{"formula": "HgIn2", "sg": "I4/mmm", "case": "(100) surface, 5.1 Å film", "xc": "DFT (PBE)", "work function [eV]": 3.6}
{"formula": "rhombohedral tungsten disulfide", "xc": "DFT-LDA", "atomic volume [Å3/atom]": 17, "experimental value": "volume = 17.74 Å³/atom (diffraction)"}
{"formula": "trigonal TiGeCSi", "sg": "P3m1, #156", "xc": "DFT (PBEsol)", "remark": "without LO-TO splitting", "highest phonon wavenumber at q = 0 (without LO–TO splitting) [cm⁻¹]": 669}
{"formula": "triclinic ordered Ga0.5Al0.5As", "sg": "P1, #1", "case": "neutral missing Al atom (site 2 of 3), 24-atom host supercell", "xc": "MS2", "remark": "doubtful", "net spin magnetisation per cell [μB]": 1.065}
{"formula": "ScTaGe4", "sg": "F222", "case": "(110) surface, 6.7 Å film", "xc": "DFT (PBE)", "work function [eV]": 4.4}
{"formula": "hexagonal RuIr", "sg": "P-6m2, #187", "case": "(11-20) facet, 6.8 Å thick", "xc": "DFT (PBE)", "work function [eV]": 4.7}
{"formula": "orthorhombic BaHfTe3", "sg": "Pnma, #62", "case": "(100) facet, 16.1 Å thick", "xc": "PET-OMat-S (machine-learned potential)", "surface energy per unit area [J/m^2]": 0.3}
{"formula": "tungsten ditelluride", "case": "neutral missing W atom in a sheet, 36-atom host supercell", "xc": "DFT-LDA", "largest on-site spin moment [μB]": 0.088}